DFT results

1. tetragonal K₂CdTiO₄ (I4̄): MACE-MPA-0 (machine-learned potential) (remark: doubtful: it relaxed to a cell whose proportions differ from the given one's by over 8%; without LO-TO splitting) highest Γ-point phonon frequency 702 cm⁻¹
2. orthorhombic Ba₂Sr₃Pd (Immm), biaxially strained by -1.6% in the (001) plane: HSE06 (remark: without LO-TO splitting) highest Γ-point phonon frequency 139 cm⁻¹
3. tetragonal Ti₂W (I4/mmm), biaxially strained by +1.5% in the (001) plane: PBEsol (remark: without LO-TO splitting) highest Γ-point phonon frequency 282 cm⁻¹
4. rhombohedral LaHBrI (R3m), at a pressure of 0.5 GPa: r2SCAN+D3(BJ) (remark: without LO-TO splitting) highest Γ-point phonon frequency 955 cm⁻¹
5. orthorhombic TiMo₃ (Immm): HSE06 (remark: without LO-TO splitting) highest Γ-point phonon frequency 309 cm⁻¹
6. monoclinic CdInGaSe₂Te₂ (C2), ε_[001] = -1.2%, uniaxial: PBEsol (remark: without LO-TO splitting) highest Γ-point phonon frequency 235 cm⁻¹
7. trigonal TaTi₂SiC₄ (P3m1): PBEsol (remark: without LO-TO splitting) highest Γ-point phonon frequency 753 cm⁻¹
8. trigonal LaYCN₂O₂ (P3m1), at a pressure of 20 GPa: SevenNet-l3i5 (machine-learned potential) (remark: without LO-TO splitting) highest Γ-point phonon frequency 2325 cm⁻¹
9. rhombohedral Ga₂PSb (R3m): r2SCAN (remark: without LO-TO splitting) highest Γ-point phonon frequency 348 cm⁻¹
10. BaPt3Ga4 (P4/mmm): PBEsol (remark: without LO-TO splitting) highest Γ-point phonon frequency 194 cm⁻¹
11. hexagonal Zr₃PtRh₂Zn₃ (P6̄2m): r2SCAN (remark: without LO-TO splitting) highest Γ-point phonon frequency 215 cm⁻¹
12. double perovskite Ba₂MgWO₆: PBEsol (remark: without LO-TO splitting) highest Γ-point phonon frequency 807 cm⁻¹; vs experimental value: highest zone-centre phonon 812 cm⁻¹ (powder, Raman)
13. tetragonal Sr₄AsBiO (I4mm), with the lattice vectors of Sr₄SbBiO: PBEsol (remark: without LO-TO splitting) highest Γ-point phonon frequency 295 cm⁻¹
14. tetragonal Mg₂Sc₂Cu (I4/mmm): PBEsol (remark: without LO-TO splitting) highest Γ-point phonon frequency 258 cm⁻¹
15. orthorhombic HfTe (Pnma): PET-OMat-S (machine-learned potential) (remark: without LO-TO splitting) highest Γ-point phonon frequency 174 cm⁻¹
16. IrCoCuAl (F-43m): PBEsol (remark: without LO-TO splitting) highest Γ-point phonon frequency 332 cm⁻¹
17. RbBaF3 (R3c): PBE0+SOC (remark: without LO-TO splitting) highest Γ-point phonon frequency 356 cm⁻¹
18. hexagonal Sc₂CSb (P6₃/mmc), with the lattice vectors of Ti₂CSb: PBEsol (remark: without LO-TO splitting) highest Γ-point phonon frequency 628 cm⁻¹
19. tetragonal BaIr₂BP (I4mm): SevenNet-l3i5 (machine-learned potential) (remark: without LO-TO splitting) highest Γ-point phonon frequency 578 cm⁻¹
20. LaLuV2O8 (I-4m2), -0.5% biaxial strain in the (001) plane: PBEsol (remark: without LO-TO splitting) highest Γ-point phonon frequency 906 cm⁻¹
21. orthorhombic ZnAg₃ (Pmmm): SevenNet-0 (machine-learned potential) (remark: without LO-TO splitting) highest Γ-point phonon frequency 147 cm⁻¹
22. TiSi3C4 (P3m1), at 5 GPa: r2SCAN (remark: without LO-TO splitting) highest Γ-point phonon frequency 897 cm⁻¹
23. tetragonal Ba₂IrZnN (P4/mmm), ε_[110] = -1%, uniaxial: HSE06 (remark: without LO-TO splitting) highest Γ-point phonon frequency 793 cm⁻¹
24. trigonal HfTi₂S₄Se₂ (P3̄m1): rVV10 (remark: without LO-TO splitting) highest Γ-point phonon frequency 333 cm⁻¹
25. KAgSiF6 (P312): PBEsol (remark: without LO-TO splitting) highest Γ-point phonon frequency 685 cm⁻¹
26. cubic Hf₃TaCN₃ (Pm3̄m): PET-OMAD-S (machine-learned potential) (remark: without LO-TO splitting) highest Γ-point phonon frequency 595 cm⁻¹
27. orthorhombic TeSe₃O₈ (Ama2), ε_[010] = -1%, uniaxial: PET-OMat-S+D3(BJ) (machine-learned potential) (remark: without LO-TO splitting) highest Γ-point phonon frequency 861 cm⁻¹
28. cubic Sr₃AlO (Pm3̄m): PBEsol (remark: without LO-TO splitting) highest Γ-point phonon frequency 230 cm⁻¹
29. trigonal NbVN₂ (P3m1): HSE06 (remark: without LO-TO splitting) highest Γ-point phonon frequency 681 cm⁻¹
30. HfNi2Si2 (I4/mmm): PET-OMAD-S (machine-learned potential) (remark: without LO-TO splitting) highest Γ-point phonon frequency 522 cm⁻¹
31. tetragonal MgAg₂SiTe₄ (I4̄): PBEsol (remark: without LO-TO splitting) highest Γ-point phonon frequency 335 cm⁻¹
32. MnIr2Ga (Fm-3m): HSE12 (remark: without LO-TO splitting) highest Γ-point phonon frequency 267 cm⁻¹